Computed values

Within vdW-DF2, GdMnO3 (Pnma) is found to have a ΔH$_f$ of -2.94 eV/atom.
Within r2SCAN, NaCl-type CsF is found to have a volume per atom of 27.4 A^3/atom. In experiments on CsF (Fm-3m), the volume is 27.11 Å³/atom (diffraction).
Within RPBE, O4 Os1 (C2/c) is found to have a volume per atom of 26.6 A^3/atom. When O4 Os1 (C2) is measured, the volume is 16.43 Å³/atom (diffraction).
Within PBE+U, monoclinic WO$_2$ is found to have a ΔH$_f$ of -2.24 eV/atom. Measurements on WO2 (P21/c) find a formation enthalpy of -589.9 kJ/mol (298 K).
Co3 O4 (Fd-3m) was studied in r2SCAN0, where its bulk modulus K equals 219 GPa. In the lab, Co3 O4 (Fd-3m) shows a bulk modulus of 190 GPa.
Ag2 Cs2 S4 Ti1 (P4$_2$/mcm) was studied in LAK, where its ΔH$_f$ equals -1.23 eV/atom.
Within PBE, Ba2 Cu4 O8 Y1 (Cmmm) is found to have an a-axis lattice constant of 3.886 Å, a unit cell dimension b of 27.509 Å and a lattice parameter c of 3.884 Å. As measured, it has a = 3.869 Å (powder XRD, on the paper's own axes).
beta-LiGaO$_2$ was studied in optB86b-vdW, where its theoretical lowest direct bandgap equals 3.27 eV. Experimentally, it has a band gap of 5.6 eV (orthorhombic).